Simulation summary

Measurements on Yb3SnO (Pm-3m) find a volume of 22.63 Å³/atom (diffraction). Calculations on antiperovskite Yb3SnO with r2SCAN+rVV10 yield a volume of 21.2 Å³ per atom.

Calculations on BiNb2O6 (C2/m) with r2SCAN yield a volume of 14.2 Å³ per atom.

Experiment gives MnO2 (P42/mnm) a volume of 9.21 Å³/atom (diffraction). Calculations on spinel manganese dioxide with r2SCAN+U yield a volume of 10.9 Å³ per atom.

Calculations on CaTlBi2 (P4/mmm) with r2SCAN+rVV10 yield a volume of 29.8 Å³ per atom.

Calculations on Ca2Mg(CO3)3 (P31c) with r2SCAN+rVV10 yield a volume of 11.1 Å³ per atom.

As measured, Ba3Si2As4 (C2/c) has a volume of 30.00 Å³/atom (diffraction). With HSE06, we obtain for Ba3Si2As4 (C2/c) a volume of 30.6 Å³ per atom.

With r2SCAN+rVV10, we obtain for vanadium antimonate (Pbcn) a volume of 13.1 Å³ per atom.

With r2SCAN, we obtain for Mg32MnPt16Sn15 (Fmm2) a volume of 19.4 Å³ per atom.

Calculations on Ba2HgI6 (P2_1/c) with r2SCAN+rVV10 yield a volume of 40.9 Å³ per atom.

In the lab, Te (P3121) shows a volume of 33.99 Å³/atom (diffraction). Calculations on tellurium (I4/mmm) with r2SCAN+D4 yield a volume of 35.1 Å³ per atom.

With r2SCAN, we obtain for Y2ZrO5 (Pnma) a volume of 13.6 Å³ per atom.

Calculations on Ba2MgUO6 (Fm-3m) with r2SCAN+rVV10 yield a volume of 14.6 Å³ per atom.